Computed values

Task: estimate the PBEsol+DMFT result for tetragonal Fe<sub>2</sub>KSe<sub>2</sub> [I4/mmm, no. 139].
Answer: calculated electronic band gap 0.00 eV

Task: estimate the HSE06+D3 result for TiSn2S3Se3 [R3] (-1% uniaxial strain along [11-20]).
Answer: unit-cell parameter a 6.369 Å, cell parameter along the c axis 18.55 Å, crystal density 4.760 g/cm^3, mean nearest-neighbour (NN) spacing 2.510 Å, d<sub>min</sub>(Se–first shell) 2.626 Å and d<sub>max</sub> from Se to its first coordination shell 2.667 Å

Q: What does DFT (r2SCAN) give for rhombohedral Nb<sub>8</sub>CuNi<sub>3</sub>Ga<sub>12</sub> [R-3m, no. 166]?
A: The cell volume per atom is 14.6 Å³/atom.

Q: What does PET-OMat-S (machine-learned potential) give for tetragonal Y<sub>5</sub>CoLi<sub>4</sub> [P4/mmm, no. 123]?
A: The VRH shear modulus G is 17.71 GPa, the modulus of elasticity (Hill average) is 45.71 GPa, the elastic constant C<sub>11</sub> is 61.14 GPa, the elastic constant C<sub>12</sub> is 28.72 GPa, the elastic constant C<sub>13</sub> is 28.07 GPa and the elastic constant C<sub>33</sub> is 41.96 GPa.

Q: What does mBJ give for rhombohedral SrB<sub>2</sub>PtO<sub>6</sub> [R-3, no. 148] (-1.2% biaxial strain in the (0001) plane)?
A: The electron effective mass m* is 2.16 m_e.

Q: What does PBEsol+D3(BJ) give for monoclinic C<sub>4</sub>H<sub>8</sub>N<sub>2</sub>S<sub>2</sub> [C2/c, no. 15]?
A: The electron effective mass m* is 1.12 m_e.

Task: estimate the rMS-RPBEl result for cubic PbTi<sub>2</sub>GeO<sub>6</sub> [Fm-3m, no. 225] (at 8 GPa).
Answer: cell volume per atom 11.6 Å³/atom

Task: estimate the DFT (r2SCAN) result for LiCd2GaTe4 [I-42m].
Answer: elastic constant C<sub>33</sub> 46.76 GPa, elastic constant C<sub>44</sub> 21.04 GPa, polycrystalline Poisson's ratio ν (Hill average) 0.316, isotropic aggregate V<sub>P</sub> 3.230 km/s, polycrystalline shear wave velocity 1.674 km/s and Debye temperature (elastic) 174.8 K

Task: estimate the mTASK result for BiI2 [C2/m].
Answer: calculated electronic band gap 1.61 eV

Q: What does DFT-PBEsol give for rhombohedral dimanganese trisulfide [R-3c, no. 167] (-1% biaxial strain in the (0001) plane)?
A: The unit-cell parameter a is 5.627 Å, the cell parameter along the c axis is 15.68 Å, the crystal density is 4.774 g/cm^3, the mean nearest-neighbour (NN) spacing is 2.260 Å, the d<sub>min</sub>(Mn–first shell) is 2.260 Å and the d<sub>max</sub> from Mn to its first coordination shell is 2.299 Å.

Task: estimate the HISS result for rhombohedral mercury(II) sulfide [R3m, no. 160].
Answer: cell volume per atom 25.4 Å³/atom
In the lab, HgS (F-43m) shows a volume of 25.05 Å³/atom (diffraction).

Task: estimate the DFT-PBEsol result for tetragonal CrPt<sub>6</sub>Al [P4/mmm, no. 123].
Answer: cell volume per atom 14.5 Å³/atom

Q: What does SCAN0 give for rhombohedral perovskite lanthanum gallium oxide (at 3 GPa)?
A: The calculated electronic band gap is 6.87 eV.
Experimentally, LaGaO3 (orthorhombic perovskite, Pnma) at ambient pressure has a band gap of 4.4 eV.

Q: What does HSE06+D3(BJ) give for trigonal V<sub>5</sub>S<sub>4</sub>Se<sub>6</sub> [P3m1, no. 156] (-3.6% uniaxial strain along [1-100], other dimensions held)?
A: The density of states within about 0.4 eV of the Fermi energy is 0.396 states/eV per atom.

Q: What does DFT-PBEsol give for cubic VFe<sub>3</sub> [Pm-3n, no. 223] (remark: doubtful)?
A: The density of states within about 0.2 eV of the Fermi energy is 0.702 states/eV per atom, the spin polarization around the Fermi energy is 21.29 %, the VRH shear modulus G is 91.39 GPa, the modulus of elasticity (Hill average) is 239.0 GPa, the elastic constant C<sub>11</sub> is 433.2 GPa and the elastic constant C<sub>12</sub> is 93.72 GPa.

Q: What does DFT (r2SCAN) give for tetragonal TiGeO<sub>4</sub> [P-4m2, no. 115] (on the lattice of HfGeO4) (remark: doubtful)?
A: The direction-averaged hole mass m<sub>h</sub> (harmonic mean) is 1.275 m_e.